Computed values

rhombohedral BiAl4AsSb2 [R3m] by rev-vdW-DF2 => volume 28.8 Å³ per atom
tetragonal Cd2AsI [I-42d], at 3 GPa by SevenNet-0 (machine-learned potential) => lowest optical phonon at the zone centre (negative if imaginary) 20.40 cm⁻¹
orthorhombic Cd2HgTe3 [Pmn2_1] by r²SCAN => lowest optical phonon at the zone centre (negative if imaginary) 18.57 cm⁻¹, mean lattice thermal conductivity at 300 K 1.269 W/(m K), mean lattice thermal conductivity at 300 K with a single isotope of each element 1.274 W/(m K)
tetragonal GaMgSrGe2 [I-4m2] by PET-MAD-S 1.6 (machine-learned potential) => volume 22.4 Å³ per atom
NiAs-type CuSn, under +1.5% shear between [0001] and [11-20] by r²SCAN+SOC => density of states within about 0.2 eV of the Fermi level 0.318 states/eV per atom, mean Fermi velocity 11.68 10⁵ m/s, energy relative to the unstrained cell 0.695 meV/atom, shear stress 0.803 GPa
rhombohedral TiAl2MgO6 [R3], uniaxially strained by -2.4% along [0001] by evGW0@PBEsol => theoretical band gap 6.54 eV
orthorhombic Al5Mo [Amm2] by EAM (force field) => volume 17.1 Å³ per atom [observed: Al5Mo (R-3c): volume = 15.47 Å³/atom (diffraction)]
rock-salt BaO [Fm-3m], (001) biaxial strain, ε = -0.5% by r²SCAN => volume 21.1 Å³ per atom
monoclinic SnCdNa2S3Se [Cm] by HSE06 => density 3.375 g/cm³, mean distance to the nearest neighbour 2.523 Å, lattice constant a 8.245 Å, lattice constant b 8.139 Å, lattice constant c 7.774 Å, β of the conventional cell 121.5 °
tetragonal ZrSc2In [P4/mmm] by PBEsol => resistivity times mean free path, ρλ (mean over directions) 13.71 10⁻¹⁶ Ω m², resistivity times mean free path, ρλ (in the basal plane) 10.93 10⁻¹⁶ Ω m², resistivity times mean free path, ρλ (along c) 27.93 10⁻¹⁶ Ω m², Poisson's ratio (Hill average) 0.257, longitudinal speed of sound in a polycrystal 4.971 km/s, transverse speed of sound in a polycrystal 2.844 km/s
rhombohedral SnGe3O6 [R3] by LDA => highest zone-centre vibration of the computed cell 644.8 cm⁻¹, energy of mixing from Sn2O3 and Ge2O3 in the R-3 structure 73.81 meV/atom
CsNaZnS2 [I-4m2] by HSE06 => theoretical band gap 3.04 eV